Computed values

Compound & Space group & Case & Method & Remark & Result & lab value \\
\hline
orthorhombic AlMo$_7$ & Cmmm & - & DFT-PBEsol & - & θ$_D$ from elastic constants 428.1 K & - \\
orthorhombic AlGa$_2$In$_2$N$_5$ & Imm2 & - & DFT-HSE06 & - & calculated minimum direct band gap 1.796 eV & - \\
tetragonal AlGaN$_4$Sc$_2$ & I-4 & +0.8% biaxial strain in the (001) plane & DFT-PBEsol & - & calculated minimum direct band gap 2.883 eV & - \\
orthorhombic CsRbS$_2$ & Pmc2$_1$ & - & DFT-PBEsol & - & formation enthalpy -0.95 eV atom⁻¹ & - \\
C40 chromium disilicide & - & -2.4% uniaxial strain along [0001] & PBE0-1/3 & - & calculated electronic band gap 2.72 eV & unstrained CrSi2 (P6222): band gap 0.36 eV (single crystal, indirect, optical) \\
Zr3Sc3Ru2Pd4 & I4/mmm & - & DFT-r2SCAN & without LO-TO splitting & highest Γ-point phonon frequency 262 cm-1 & - \\
tetragonal NiSn$_4$ & I4/mmm & +2.4% biaxial strain in the (001) plane, other dimensions held & DFT-r2SCAN & - & mean nearest-neighbor separation 2.737 Å; shortest Sn–X distance (X in the first shell) 2.737 Å; longest Sn bond length in the first coordination shell 3.175 Å & - \\
tetragonal Al$_4$As$_2$PSb & P-4m2 & - & DFT-PBEsol & without LO-TO splitting & highest Γ-point phonon frequency 408 cm-1 & - \\
trigonal CaAl$_2$Si$_2$O$_8$ (CAS2) & P-3 & - & DFT-r2SCAN & - & electron band mass 0.47 m_0 & - \\
tetragonal Ir$_2$NbTiY & I-4m2 & - & DFT-r2SCAN & - & formation enthalpy -0.81 eV atom⁻¹ & - \\
monoclinic HgMg$_4$O$_6$Zn & C2/m & - & DFT-HSE06 & - & average distance from the Hg site to its 6 nearest neighbors 2.334 Å & - \\
rutile niobium(IV) oxide & - & at 2.5 GPa & OFR2 & - & density of states N(E) averaged over approximately E$_F$ ± 0.2 eV 0.481 states/eV per atom & - \\
monoclinic KO$_5$PZr & C2/c & - & SevenNet-l3i5 (machine-learned potential) & - & formation enthalpy -2.67 eV atom⁻¹ & - \\
orthorhombic SiO$_2$ (silicon(IV) oxide) & Ibam & -3.6% uniaxial strain along [100] & DFT-PBEsol & - & lowest optical-branch frequency at the BZ center (negative for an imaginary mode) -38.78 cm-1; mean high-frequency relative permittivity 2.489; directionally averaged long-wavelength refractive index 1.578 & unstrained SiO2 (phase not stated): electronic permittivity 2.37, refractive index 1.55 (average index) \\
tetragonal AuCu$_2$La & P4/mmm & - & DFT-HSE06 & - & elastic stiffness constant C$_{13}$ 50.63 GPa; elastic stiffness constant C$_{33}$ 69.60 GPa; elastic stiffness constant C$_{44}$ 9.11 GPa; Poisson's ratio from the Hill-averaged bulk and shear moduli 0.426; isotropic aggregate V$_P$ 2.866 km/s; polycrystalline transverse sound velocity 1.026 km/s & - \\
monoclinic AlCsCuF$_6$ & C2 & - & DFT-r2SCAN & - & maximum atom-resolved spin moment 0.793 Bohr magnetons & - \\
NaZnSH & R-3m & - & DFT-r2SCAN & - & formation enthalpy -0.78 eV atom⁻¹ & - \\
tetragonal Si$_4$SrY & I-4m2 & - & r2SCAN+SOC & - & density of states N(E) averaged over approximately E$_F$ ± 0.2 eV 0.300 states/eV per atom & - \\
rhombohedral Al$_3$O$_6$Y & R3 & +0.75% uniaxial strain along [0001] & DFT-PBEsol & - & calculated minimum direct band gap 5.059 eV & - \\
orthorhombic Cu$_2$PdTi & Pmmn & on the lattice of TiPdAu2 & DFT-HSE06 & - & density of states N(E) averaged over approximately E$_F$ ± 0.2 eV 0.537 states/eV per atom & - \\
rhombohedral Mo$_3$W$_4$ & R-3m & - & DFT-PBEsol & - & B$_0$ 306 GPa & - \\
hexagonal BePRb & P-6m2 & - & mTASK & doubtful & hole effective mass m$_h$* harmonically averaged over directions 0.430 m_0 & - \\
cubic HfPRh & F-43m & - & DFT (LDA) & - & V/N 16.8 Å3/atom & - \\
ZnTe & F-43m & -1.6% uniaxial strain along [111] & PBEsol+D3(BJ) & - & V/N 26.6 Å3/atom & unstrained ZnTe (F-43m): volume 28.22 Å³/atom (diffraction) \\